DFT results

Calculations on orthorhombic ordered Mg0.2Hg0.8Se0.2Te0.8 (Imm2, no. 44) (at 4 GPa) with LC-ωPBE yield a computed minimum vertical band gap of 4.900 eV.

Experiment gives Cd0.5Zn0.5S0.5Se0.5 (wurtzite, P63mc) a band gap of 2.43 eV (film, 300 K, optical transmission). With LDA, we obtain for trigonal ordered Cd0.5Zn0.5S0.5Se0.5 (P3m1, no. 156) a computed minimum vertical band gap of 0.612 eV.